Calculated properties

MgNiTc₂O₆ in R3
functional: r2SCAN+U
formation energy ΔE_cp relative to the most competing phases: 22 meV/atom

MnVO2 in R-3m
functional: r2SCAN+U
ρ_calc: 5.45 g/cm^3
formation energy ΔE_cp relative to the most competing phases: 66 meV/atom

TmO(OH) in Pmn2₁
functional: DFT-HSE06
remark: 4f levels left out
calculated energy band gap: 6.44 eV

SrAlBO₄ in P6₃
functional: DFT-r2SCAN
E_form: -3.09 eV per atom

lacunar spinel GaV₄S₈ in F4̄3m
functional: DFT-PBE
ρ_calc: 3.82 g/cm^3
formation energy ΔE_cp relative to the most competing phases: -1 meV/atom
atomization energy per atom: 4.67 eV per atom
D(E_F): 0.27 per eV per atom

BaBe4PdN4 in P4/mcc
functional: r2SCAN+rVV10
ρ_calc: 4.00 g/cm^3
atomization energy per atom: 4.90 eV per atom

K₂PdBr₂Cl₂ in Cmmm
functional: r2SCAN+rVV10
ρ_calc: 3.30 g/cm^3
formation energy ΔE_cp relative to the most competing phases: -2 meV/atom
atomization energy per atom: 3.19 eV per atom

LiAlSi in F4̄3m
functional: DFT-PBE
V/N: 17.6 Å³/atom
observed: volume = 17.38 Å³/atom (diffraction)

K₂Pd₃Se₄ in Fmmm
functional: PBEsol, harmonic
minimum PBEsol ω_opt at Γ (< 0 if imaginary): 68 1/cm
PBEsol wavenumber of the highest mode at q = 0 with no LO-TO correction: 257 1/cm
lowest cell-doubling zone-boundary phonon frequency from PBEsol (imaginary frequencies given as negative): 17 1/cm
most negative phonon frequency (PBEsol, 0 if no imaginary modes): 0 1/cm
PBEsol highest phonon frequency ω_max: 259 1/cm
centroid of the PBEsol phonon density of states: 131 1/cm

CaPt₂P₂ in I4/mmm
functional: r2SCAN+rVV10
ρ_calc: 9.76 g/cm^3
formation energy ΔE_cp relative to the most competing phases: 215 meV/atom
atomization energy per atom: 5.13 eV per atom
D(E_F): 0.34 per eV per atom

NiMnO(PO4) in C2/c, transition: Curie
functional: r2SCAN+U fit to orders
Curie-Weiss temperature from energy mapping: 77 K
spin-wave bandwidth from exchange constants fitted to magnetic orderings: 37 meV
spin-wave stiffness constant from a fit to the energies of magnetic configurations: 48 meV Å²

In₄SbAs₃ in P4̄3m
functional: DFT-HSE06
calculated direct gap E_g^dir: 0.14 eV

RbNiFeF6 in Imma
functional: r2SCAN+U
ρ_calc: 3.81 g/cm^3
formation energy ΔE_cp relative to the most competing phases: 3 meV/atom

LiMnCoGe in F4̄3m
functional: DFT-PBE
magnetic moment per atom: 0.75 Bohr magnetons per atom

TiRuAs in P-62m
functional: r2SCAN+rVV10
V/N: 14.8 Å³/atom

CrIr₃ in P6₃/mmc
functional: DFT-PBE
magnetic moment per atom: 0.15 Bohr magnetons per atom